How well do first-principles methods describe monoclinic Fe2(SO4)3?

Curie temperature: calculated: r2SCAN+U 32 K | experiment: 28.8 K (monoclinic, L-type ferrimagnetic ordering temperature)
Formation energy: calculated: HSE06 -1.515 eV/atom; r2SCAN+U -1.603 eV/atom | experiment: -2585.2 kJ/mol, or -1.5761 eV/atom (formation enthalpy, monoclinic, 298.15 K, acid solution calorimetry)
Volume: calculated: HSE06 12.49 Å³/atom; r2SCAN+U 12.28 Å³/atom | experiment: 12.11 Å³/atom (diffraction); 11.60 Å³/atom (diffraction)
Curie-Weiss temperature: calculated: r2SCAN+U -78 K | experiment: -82 K (monoclinic, fit above 60 K, magnetic susceptibility)